| crystal | space group | case | experiment | functional | remark | result |
|---|---|---|---|---|---|---|
| cubic Cr3Pb | Pm-3n | - | - | GGA-PBEsol | doubtful | lowest q = 0 optical phonon frequency ν_opt (minus sign if imaginary) 55.49 cm⁻¹ |
| monoclinic Mo2S3Se | P2_1/m | - | - | MACE-MPA-0+D3(BJ) (machine-learned potential) | - | ΔHf -0.91 eV atom⁻¹ |
| 3R-copper(I) aluminate | - | - | volume = 10.04 Å³/atom (diffraction) | GGA-PBEsol | - | volume per atom 9.9 Å³/atom |
| lautite (CuAsS) | - | - | formation enthalpy = -64.3 kJ/mol (at 298 K, by electromotive force measurements) | GGA-PBE | doubtful: it includes the strain energy of another functional's geometry | ΔHf -0.17 eV atom⁻¹ |
| low cristobalite (silicon dioxide) | - | under uniaxial strain of +2% in the [001] direction | unstrained SiO2 (amorphous, fused silica): band gap = 9.0 eV (298 K) | HSE06@PBE | - | calculated band-gap energy 7.38 eV |
| monoclinic Bi2RuFeO6 | C2/m | under 3 GPa pressure | - | r²SCAN | - | cell length a 5.852 Å; b-axis length 5.406 Å; length of lattice vector c 7.856 Å; mass density 8.965 g/cm³; mean nearest-neighbour distance 2.021 Å |
| Cu3In2AlO6 | C2/m | at 3 GPa | - | AM05 | doubtful | orientationally averaged effective hole mass (harmonic average) 3.685 m0 |
| cubic iridium monosilicide (IrSi) | P2_13 | - | - | r²SCAN | - | incompressibility 269 GPa |